Q: What does DFT-HSE06 give for LiBO2 (lithium metaborate) in R32?
A: The calculated band gap is 6.62 eV.
Experimentally, LiBO2 (P21/c) has an optical gap of 7.56 eV (vacuum-UV transmission cutoff).

Task: estimate the r2SCAN+D3 result for MgCl2·6H2O in C2/m.
Answer: calculated band gap 5.62 eV

Q: What does DD-r2SCANH with spin-orbit coupling give for BaLu2ZnO5 in Immm?
A: The calculated band gap is 4.84 eV.

Q: What does DFT-HSE06 give for CsMnHfAsS2 in Cmcm?
A: The calculated band gap is 0.92 eV.

Task: estimate the DFT-HSE06 result for BaO2H2(O2) in C2/c.
Answer: calculated band gap 5.25 eV

Task: estimate the DFT-PBE result for Hf7O4N6Cl2 in P-3m1.
Answer: calculated band gap 2.13 eV

Q: What does DD-RSH-CAM with spin-orbit coupling give for Li7Si2O6(AsO4) in Cm?
A: The calculated band gap is 9.37 eV.

Q: What does r2SCAN+rVV10 give for Bi4Th3O11I2 in Cm?
A: The calculated band gap is 1.77 eV.

Q: What does DFT-PBE give for LuNiGe2 in Immm?
A: The calculated band gap is 0.00 eV.

Q: What does DFT-HSE06 give for Li2BeSiO4 (lithium beryllium silicate) in I-4?
A: The calculated band gap is 8.20 eV.

Task: estimate the r2SCANh result for Ba3Fe2RhO9 in P6_3mc.
Answer: calculated band gap 0.45 eV

Q: What does DFT-r2SCAN give for HfSiS in P4/nmm (non-spin-polarized)?
A: The calculated band gap is 0.00 eV.
Experimentally, HfSiS (PbFCl-type tetragonal, P4/nmm) has a band gap of 0 eV (metallic, no gap).